SrCuZnGe2 (space group I-4m2)
functional: r2SCAN+SOC
volume per atom: 19.2 Å³ per atom

FeSi-type chromium monosilicide, (110)-plane biaxial strain: +1.5%
functional: GGA-PBEsol
volume per atom: 12.0 Å³ per atom
lab value: unstrained CrSi (P213): volume = 12.33 Å³/atom (diffraction)

CrIrZn4 (space group C2/m)
functional: HSE
remark: not the ground state
volume per atom: 14.2 Å³ per atom

In3NP2 (space group P3m1)
functional: GGA-PBEsol
volume per atom: 21.9 Å³ per atom